| compound | symmetry | case | functional | remark | result | expt. |
|---|---|---|---|---|---|---|
| BiSb2GaTe6 | Cm | neutral tellurium vacancy defect (site 5 of 6), 30-atom cell | DFT-LDA | doubtful: the average over energy may be far from the value at the Fermi level itself, and can even change the other way | near-Fermi-level density of states (DOS, window half-width ≈ 0.4 eV) 0.331 states/eV per atom | - |
| AgCa2TeO6 | P1 | sulfur dopant on an oxygen site (site 4 of 6), 1 in 18 | r2SCAN-L | - | near-Fermi-level density of states (DOS, window half-width ≈ 0.4 eV) 0.266 states/eV per atom | - |
| Pt4NiCu11 | Fmmm | neutral Pt-on-Cu antisite (site 5 of 5), 32-atom cell, from the pure elements | r2SCAN meta-GGA | - | formation energy E_f 0.13 eV | - |
| In5Ag | P4/mmm | magnesium dopant on an indium site (site 3 of 3), 1 in 20 | r2SCAN meta-GGA | - | near-Fermi-level density of states (DOS, window half-width ≈ 0.4 eV) 0.410 states/eV per atom | - |
| Ca5Mg | P4/mmm | neutral Mg vacancy, 24-atom cell | DFT (PBEsol) | - | near-Fermi-level density of states (DOS, window half-width ≈ 0.4 eV) 1.163 states/eV per atom | - |
| KAuS3 | C2/c | (001) surface, 10.3 Å film | r2SCAN meta-GGA | - | calculated VBM–CBM gap 2.07 eV | - |
| Mo6Ta(100) | I4/mmm | 6.3 Å film | r2SCAN meta-GGA | doubtful: the cells may differ in a second way, such as a distortion that only some of them made, so their differences needn't come from the stated change | surface energy γ 3.55 J m⁻² | - |
| Sn3Sr2O8(110) | C2/m | 11.1 Å film | r2SCAN meta-GGA | - | surface energy γ 1.08 J m⁻² | - |
| Au3Na2KAs2 | R-3m | strontium dopant on a sodium site, 1 in 8 | HSE06 hybrid DFT | doubtful | substitutional energy -0.64 eV | - |
| SrO3(100) | Aea2 | 11.7 Å film | DFT (PBEsol) | - | surface energy γ 0.50 J m⁻² | - |
| CrWTa4 | P4/mmm | neutral chromium vacancy defect, 24-atom cell, from the pure elements | r2SCAN+rVV10 | - | formation energy E_f 2.31 eV | - |
| Fe3Pd5 | P4/mmm | - | PBEsol+SOC | - | near-Fermi-level density of states (DOS, window half-width ≈ 0.2 eV) 0.699 states/eV per atom; highest spin magnetic moment among all atomic sites 3.000 μ_B; maximum absolute m_orb over all atomic sites 0.065 μ_B | - |
| Au3PtSc4 | Pmmm | neutral gold on the scandium site (next to 8 Au), 32-atom cell | DFT (PBEsol) | - | near-Fermi-level density of states (DOS, window half-width ≈ 0.4 eV) 0.667 states/eV per atom | - |
| Sn2ZrHf2S10 | Cm | isolated sheet, 2 layers | r2SCAN+rVV10 | - | m_e* 0.50 m₀ | - |
| RhKTe2 | P-3m1 | cobalt dopant on a rhodium site, 1 in 9 | r2SCAN+rVV10 | doubtful: it includes the strain energy of another functional's geometry | substitutional energy 0.98 eV | - |
| BaSi2 (barium silicide) | P6/mmm | cesium dopant on a barium site, 1 in 12 | PBEsol+SOC | - | near-Fermi-level density of states (DOS, window half-width ≈ 0.4 eV) 0.528 states/eV per atom | - |
| Sc2SbTe | R-3m | neutral tellurium on the scandium site, 28-atom cell | r2SCAN meta-GGA | - | average displacement of first-nearest-neighbor atoms away from the defect site 0.284 Å; greatest distance moved by any host atom 0.507 Å | - |
| NiCo5Fe6 | - | thin film exposing the (10-10) face, about 10 Å thick ({211} on the underlying cubic axes) | r2SCAN meta-GGA | - | E_vac − E_F 4.16 eV | - |
| Hf5Se7Te3 | P3m1 | - | r2SCAN+SOC | - | near-Fermi-level density of states (DOS, window half-width ≈ 0.4 eV) 0.197 states/eV per atom | - |
| Ir2Si(100) | Pnma | 5.3 Å film | DFT (PBEsol) | - | E_vac − E_F 5.18 eV | - |
| Al2Co3Mg(110) | P4/mmm | 4.0 Å film | DFT (PBEsol) | - | near-Fermi-level density of states (DOS, window half-width ≈ 0.2 eV) 1.121 states/eV per atom; spin polarization near the Fermi level -53.16 %; highest spin magnetic moment among all atomic sites 1.338 μ_B | - |
| TiZr2HfO8 | C2/m | neutral oxygen vacancy defect (next to 1 Hf, 1 Ti and 1 Zr), 36-atom cell, from the pure elements | SevenNet-l3i5 (machine-learned potential) | - | formation energy E_f 5.57 eV | - |
| In3AuSr3Ge2 | P31m | neutral strontium vacancy defect, 27-atom cell, from the pure elements | DFT (PBEsol) | - | formation energy E_f 3.04 eV | - |
| Ag3O4 | P21/c | - | MACE-MPA-0 (machine-learned potential) | - | V/N 13.7 A^3/atom | volume 12.84 Å³/atom (diffraction) |